At the HSE level, CdHgSSe (#25) shows a theoretical lowest direct band-gap energy E_dir of 0.897 eV.

According to HSE, Sr2ZnN2O8 (C2/m) has a formation energy per atom of -1.27 eV atom⁻¹.

At the r2SCAN+D3(BJ) level, C2H6Cl2SO (#4) shows a V/N of 12.7 Å³/atom.

At the r²SCAN level, scheelite-type yttrium orthovanadate (#88) (under biaxial strain of +1.2% in the (100) plane) shows a hole effective mass (harmonic mean over directions) of 2.189 m_e, an energy relative to the unstrained structure of 2.115 meV atom⁻¹ and a ⟨σ_∥⟩ (tension positive) of 2.592 GPa.

According to WC, a free-standing 2D crystal of InGaSSe (+0.75% in-plane biaxial strain) has an average electron effective mass of 0.31 m_e.

At the r2SCAN+SOC level, RbLuTe2 (#194) shows a formation energy per atom of -1.57 eV atom⁻¹.

At the r2SCAN+SOC level, Zr3Pd4In2 (#164) (under 6 GPa) shows a density of electronic states g(E) within roughly 0.2 eV on either side of the Fermi level of 0.483 states/eV per atom.

At the r²SCAN level, ordered HgS0.25Te0.75 (#156) shows a V/N of 33.2 Å³/atom.

At the TM level, LaMn2Si2N (#65) (uniaxial strain ε = +1% along [100]) shows a density of electronic states g(E) within roughly 0.4 eV on either side of the Fermi level of 0.580 states/eV per atom and a maximum local spin moment of 2.201 Bohr magnetons.

According to GGA-PBEsol, Pr2Fe2O3Se2 (#139) (under biaxial strain of -1.5% in the (001) plane) has an a of 3.879 Å, a lattice parameter c of 18.14 Å, a ρ of 7.295 g/cm^3, a mean NN distance of 2.249 Å, a min. Pr–1NN distance of 2.294 Å and a d_max from Pr to its first coordination shell of 2.294 Å. In experiments on unstrained Pr2Fe2O3Se2 (I4/mmm), a = 4.044 Å (powder, 295 K, X-ray Rietveld refinement).

According to r2SCAN+rVV10, Ti5W (P6/mmm) has a density of electronic states g(E) within roughly 0.2 eV on either side of the Fermi level of 0.988 states/eV per atom.

According to GGA-PBEsol, CrInF6 (#148) has a lowest Γ-point phonon frequency excluding acoustic modes (imaginary reported as negative) of 127.6 cm-1.

At the r2SCAN+D3(BJ) level, CH4N2Se (#129) (under 0.5 GPa) shows a theoretical lowest direct band-gap energy E_dir of 4.027 eV.

According to PET-OMAD-S (machine-learned potential), AlIn3Ga4N6Sb2 (#6) has a V/N of 16.1 Å³/atom.

According to GGA-PBEsol, dimanganese nitride (#58) (under biaxial strain of +1% in the (001) plane) has a V/N of 9.4 Å³/atom.

At the vdW-DF3-opt1 level, C4N5S3 (#2) shows a density of electronic states g(E) within roughly 0.4 eV on either side of the Fermi level of 0.185 states/eV per atom.

At the PET-MAD-S 1.6 (machine-learned potential) level, MgLi2SiSe4 (#121) shows a formation energy per atom of -1.13 eV atom⁻¹.

At the r2SCAN+D3(BJ) level, Ta3ReS6Se2 (Imm2) (+3% biaxial strain in the (010) plane) shows a theoretical band gap of 0.00 eV.

At the GGA-PBEsol level, ordered AlP0.2Sb0.8 (#82) shows a C13 of 44.76 GPa, a C33 of 88.22 GPa, a C44 of 40.19 GPa, a VRH Poisson's ratio of 0.275, a Vickers hardness (empirical model) of 4.736 GPa and a longitudinal wave velocity of the polycrystalline aggregate of 5.039 km s⁻¹.

According to r²SCAN, PtInPb (#129) (in the PtAlIn lattice) has a density of electronic states g(E) within roughly 0.2 eV on either side of the Fermi level of 0.291 states/eV per atom.

According to evGW0@r2SCAN, K2MnCl4Br2 (#139) (uniaxial strain ε = -1.2% along [001]) has a theoretical band gap of 2.99 eV.

At the GGA-PBEsol level, CuPt (#51) (remark: doubtful) shows a ⟨v_F⟩ of 3.177 10⁵ m/s.

According to optB86b-vdW, 1T-Nb2CS2 (#164) (under 1.5 GPa) has a density of electronic states g(E) within roughly 0.2 eV on either side of the Fermi level of 0.292 states/eV per atom.

At the HSE level, U2RhCd8 (P4/mmm) shows a density of electronic states g(E) within roughly 0.4 eV on either side of the Fermi level of 0.479 states/eV per atom.